{"compound": "Rh2PdH2", "space_group": "I4/mmm, no. 139", "method": "r2SCAN meta-GGA", "cell volume per atom [Å³ per atom]": 10}
{"compound": "Zn2Pt3O8", "space_group": "P2/m, no. 10", "method": "r2SCAN meta-GGA", "cell volume per atom [Å³ per atom]": 12}
{"compound": "CaGa2F6", "space_group": "R-3, no. 148", "method": "r2SCAN meta-GGA", "cell volume per atom [Å³ per atom]": 21}
{"compound": "V2OsSi", "space_group": "F-43m", "method": "r2SCAN meta-GGA", "cell volume per atom [Å³ per atom]": 13}
{"compound": "Sc(IO3)(SeO3)", "space_group": "P3, no. 143", "method": "r2SCAN meta-GGA", "cell volume per atom [Å³ per atom]": 16}
{"compound": "LaPd2Si2", "space_group": "I4/mmm, no. 139", "method": "r2SCAN meta-GGA", "cell volume per atom [Å³ per atom]": 18}
{"compound": "cesium hexabromopalladate(IV)", "space_group": "P-3m1, no. 164", "method": "r2SCAN+rVV10", "cell volume per atom [Å³ per atom]": 33}
{"compound": "Tl2CoPt3Se6", "space_group": "P-3m1, no. 164", "method": "r2SCAN meta-GGA", "cell volume per atom [Å³ per atom]": 22}
{"compound": "K2Pb2Se3", "space_group": "R3, no. 146", "method": "DFT (PBEsol)", "cell volume per atom [Å³ per atom]": 31}
{"compound": "SrCu2O2", "space_group": "I41/amd, no. 141", "method": "r2SCAN+rVV10", "cell volume per atom [Å³ per atom]": 14}
{"compound": "SrPd5", "space_group": "P6/mmm, no. 191", "method": "DFT (PBEsol)", "cell volume per atom [Å³ per atom]": 18, "observed": "volume 18.37 Å³/atom (diffraction)"}
{"compound": "hexagonal Y2O2S", "space_group": "P-3m1", "method": "rev-vdW-DF2", "cell volume per atom [Å³ per atom]": 16}